Calculated properties

Cu₂CdSiSe₂Te₂ (C2), uniaxial [001] strain of -3% / hybrid DFT (HSE06) / theoretical direct gap Eg,dir 1.403 eV / energy difference ΔE with respect to the unstrained lattice 3.123 meV/atom / uniaxial stress (tension positive) -1.228 GPa
Ni2In3 (P-3m1), +2.4% uniaxial strain along [0001] / DFT-PBEsol / volume per atom 17.5 Å³ per atom [measured: unstrained Ni2In3 (P-3m1): volume 17.65 Å³/atom (diffraction)]
InAl₂B₂Sb₄P (Imm2), in the InAl₂B₂Sb₄As lattice / optPBE-vdW / conduction-band effective mass 0.19 m_0
Ti₃MoPb₂ (Cmmm) / r²SCAN+SOC / volume per atom 18.5 Å³ per atom
ReMo₂S₃Se₃ (P3m1) / v2-sregTM / theoretical band gap 0.00 eV
MgHg2ZnTe4 (Pmm2), -3% uniaxial strain along [001] / TASK / theoretical band gap 1.36 eV
InAs₄Al₂N₇ (R3m) / DFT (LDA) (remark: doubtful: it includes the strain energy of another functional's geometry) / ΔEf -0.17 eV/atom
beta-PdCu / r²SCAN-L / theoretical band gap 0.00 eV [measured: band gap 0 eV (metallic, no gap)]
Ta₅W₂ (C2/m), -1.5% biaxial strain in (001), no Poisson relaxation / PET-OMat-S (machine-learned potential) / energy difference ΔE with respect to the unstrained lattice 11.65 meV/atom / ⟨σ∥⟩ (tension positive) -7.322 GPa
TiNi₇ (P-6m2), in the VNi₇ lattice / hybrid DFT (HSE06) / maximum spin magnetic moment on a single atom 0.995 μ_B
Rb₃FeH₆ (Fm-3m) / hybrid DFT (HSE06) / maximum spin magnetic moment on a single atom 1.135 μ_B
As₄S₃Te₃, two-dimensional (2D) nanosheet, under an in-plane biaxial strain of +3% / WC (remark: doubtful) / ionization potential (IP) 6.08 eV
AlGa3P2As2 (R3m) / GFN1-xTB (tight binding) / volume per atom 22.7 Å³ per atom
Sc₂IrAgAl₄ (Amm2), under biaxial strain of -1% in the (010) plane / MACE-MPA-0 (machine-learned potential) / energy difference ΔE with respect to the unstrained lattice 1.861 meV/atom / ⟨σ∥⟩ (tension positive) -1.733 GPa
C₁₈H₂₄N₂O₄ (P-1) / AK13 / theoretical band gap 1.18 eV
Hf₂GeSiO₈ (P-4m2), under biaxial strain of +1.5% in the (001) plane / DFT-PBEsol / cell length a 3.817 Å / c lattice constant 9.809 Å / ρ 6.804 g/cc / mean nearest-neighbour (NN) spacing 1.886 Å / minimum first-shell coordination distance d_min of Si 1.730 Å / maximum distance from Si to its first-shell neighbors 1.927 Å
W₂VTaS₈ (Imm2) / DFT (r2SCAN) / theoretical band gap 0.00 eV
Ge₉Sn (I-4), under biaxial strain of +0.8% in the (001) plane / GFN1-xTB (tight binding) / volume per atom 25.1 Å³ per atom
Au₂GaSn₂ (Cmc2₁) / DFT (r2SCAN) / volume per atom 24.1 Å³ per atom
In₂Ga₂BAs₅ (Cm), uniaxial [100] strain of -2% / DFT (r2SCAN) / energy difference ΔE with respect to the unstrained lattice 3.904 meV/atom / uniaxial stress (tension positive) -2.712 GPa
Si (C2/m) / GW (G0W0 from PBE) / theoretical band gap 0.75 eV [measured: Si (diamond cubic, Fd-3m): band gap 1.12 eV (300 K, absorptance spectroscopy with Tauc analysis)]
TiV₂NiSi₂ (R-3m) / DFT-PBEsol / ΔEf -0.05 eV/atom
half-Heusler TbNiBi / DFT-PBEsol / magnetic moment per atom 2.00 μB/atom
Pd₂Pb (P6₃/mmc), under biaxial strain of +1% in the (0001) plane / DFT (r2SCAN) / volume per atom 18.3 Å³ per atom
Y₄HfZr₃O₁₄ (R-3m) / DFT (r2SCAN) / theoretical band gap 3.48 eV
Ta3Co7MoAl (P3m1) / EAM (force field) / incompressibility 163 GPa
C₂₈H₂₀F₄N₆ (P2₁/m), P = 3 GPa / optPBE-vdW (remark: doubtful: the cell isn't fully relaxed; without LO-TO splitting) / maximum zone-center phonon frequency (no LO-TO splitting) 3396 cm⁻¹
MnCo₂PtNi₄ (P4/mmm) / MACE-MPA-0 (machine-learned potential) / C44 130.4 GPa / Hill-averaged Poisson ratio 0.283 / vL (polycrystal) 5.534 km/s / transverse elastic wave velocity in the polycrystal 3.043 km/s / elastic Debye temperature θD 442.4 K
Li2AlH5 (P4/mmm) / mBEEF / ΔEf -0.13 eV/atom
YGaSnSi (P4/mmm) / DFT-PBEsol / lowest zone-center optical phonon frequency (negative if imaginary) 63.97 cm⁻¹
C₁₁H₇AuIN (P-1), P = 2 GPa / revTPSS / theoretical band gap 2.48 eV
FePt (R-3m) / DFT-PBEsol / magnetic moment per atom 1.55 μB/atom [measured: FePt (P4/mmm): saturation moment per atom 1.7 μB (magnetization)]